DFT results

## Ga3 S2 Se1, Cd_Ga (site 4 of 6) in a sheet, 1 in every 18 substituted
r2SCAN results
a: 3.698 Å
unit-cell parameter b: 19.18 Å
thickness d from the bottommost to the topmost atom: 4.759 Å
⟨d⟩ from the doped site to its 4 NNs: 2.565 Å
change in the in-plane area per atom: 1.805 %

## V (Pm-3n)
r2SCAN results
a: 4.764 Å

## Ag2 Au1 In1 (I4/mmm)
r2SCAN results
a: 4.111 Å
c-axis lattice parameter: 8.687 Å

## Al8 Ca1 Fe4 (I4/mmm)
r2SCAN results
a: 8.757 Å
c-axis lattice parameter: 5.028 Å
measured: a = 8.777, c = 5.077 Å (single crystal, 295 K, single-crystal XRD)

## Al4 As1 In4 P7 (P2)
r2SCAN results
a: 5.705 Å
unit-cell parameter b: 5.718 Å
c-axis lattice parameter: 11.39 Å

## delafossite copper indium oxide (R-3m), Ir_Cu, 1 in every 13 substituted
r2SCAN results
a: 3.305 Å
c-axis lattice parameter: 17.40 Å
⟨d⟩ from the doped site to its 2 NNs: 1.917 Å
change in cell volume per atom: 0.367 %

## six-layer hexagonal barium ruthenium trioxide, F_O (site 1 of 2), 1 in every 18 substituted
r2SCAN results
a: 5.724 Å
c-axis lattice parameter: 14.00 Å
⟨d⟩ from the doped site to its 2 NNs: 2.174 Å
change in cell volume per atom: 0.416 %

## Cu2CdSnS2Se2 (Fmm2)
r2SCAN results
a: 8.076 Å
unit-cell parameter b: 8.079 Å
c-axis lattice parameter: 11.19 Å

## gamma-Ti3O5 (C2/c), V substituting for Ti (site 2 of 2), 1 in 12
r2SCAN results
a: 10.15 Å
unit-cell parameter b: 5.051 Å
c-axis lattice parameter: 7.153 Å
⟨d⟩ from the doped site to its 6 NNs: 2.062 Å
change in cell volume per atom: 0.665 %

## CaYRhGa (Amm2), Pb substituting for Ga, 14.3% Pb
r2SCAN results
a: 3.996 Å
unit-cell parameter b: 4.147 Å
c-axis lattice parameter: 11.42 Å
⟨d⟩ from the doped site to its 2 NNs: 2.846 Å
change in cell volume per atom: 1.742 %

## Cd2Zn3Se5 (Cm), Li substituting for Zn (site 1 of 2), 1 in 9
r2SCAN results
a: 7.145 Å
unit-cell parameter b: 20.78 Å
c-axis lattice parameter: 4.113 Å
⟨d⟩ from the doped site to its 4 NNs: 2.514 Å
change in cell volume per atom: -0.112 %

## Co1 Ir1 La1 O6 (P312)
r2SCAN results
a: 5.048 Å
c-axis lattice parameter: 5.193 Å
ρ: 7.044 g/cm^3
average distance from each atom to its closest neighbor: 1.950 Å
minimum distance between any two atoms: 1.884 Å

## Ge3 Si1 Sn3 (Cm), N_Ge (site 3 of 6), with 16.7% nitrogen
r2SCAN results
a: 13.56 Å
unit-cell parameter b: 4.324 Å
c-axis lattice parameter: 12.33 Å
⟨d⟩ from the doped site to its 4 NNs: 2.224 Å
change in cell volume per atom: -6.144 %

## aluminium diboride (P6/mmm), Cr_Al, with 12.5% chromium
PBEsol results
a: 2.983 Å
c-axis lattice parameter: 3.224 Å
⟨d⟩ from the doped site to its 12 NNs: 2.339 Å
change in cell volume per atom: -2.108 %

## Na3Ba3PBi2 (P-62m)
HSE06 results
a: 8.447 Å
c-axis lattice parameter: 5.014 Å
ρ: 4.983 g/cm^3
average distance from each atom to its closest neighbor: 3.251 Å
minimum distance between any two atoms: 3.177 Å

## Cd1 Zr3 (Fmmm)
r2SCAN results
a: 6.195 Å
unit-cell parameter b: 6.197 Å
c-axis lattice parameter: 9.226 Å
ρ: 7.240 g/cm^3
average distance from each atom to its closest neighbor: 3.097 Å
average distance between Cd and its 12 nearest neighbours: 3.153 Å